Computed values

NaMgAs (space group R-3m) was studied in an optimally tuned hybrid with spin-orbit coupling, where its calculated E$_{g}$ equals 2.06 eV.
Within HSE06, BaCdOS (space group P6$_{3}$mc) is found to have a calculated E$_{g}$ of 3.08 eV.
CaZnAl (space group P-6m2) was studied in r2SCAN, where its calculated E$_{g}$ equals 0.00 eV.
Within HSE06, CsCd4Sb3 (space group R-3m) is found to have a calculated E$_{g}$ of 0.00 eV.
Within HSE06, NaZnSb (space group P4/nmm) is found to have a calculated E$_{g}$ of 0.10 eV.
Within PBE, Hf(TeO$_{3}$)$_{2}$ (space group P2$_{1}$/c) is found to have a calculated E$_{g}$ of 4.05 eV.
Within r2SCAN, SrAl$_{2}$ (space group Imma) is found to have a calculated E$_{g}$ of 0.00 eV.
Rb2MoO4 (space group C2/m) was studied in HSE06, where its calculated E$_{g}$ equals 5.97 eV.
β-HfNBr was studied in HSE06, where its calculated E$_{g}$ equals 2.79 eV.
Within HSEsol, BaTiSe$_{3}$ (space group P6$_{3}$mc) is found to have a calculated E$_{g}$ of 0.17 eV. In the lab, BaTiSe3 (P31c) shows a band gap of 0.2 eV (lowest absorption edge in polarised infrared transmission).
AgCuS (space group Cmcm) was studied in DD-r²SCANH with spin-orbit coupling, where its calculated E$_{g}$ equals 1.02 eV. Experiment gives AgCuS (room-temperature orthorhombic (beta), Cmc21) a band gap of 1.25 eV (powder, 300 K, diffuse reflectance).
Mg$_{2}$H(BH$_{4}$)$_{3}$ (space group C2) was studied in HSE06, where its calculated E$_{g}$ equals 6.99 eV.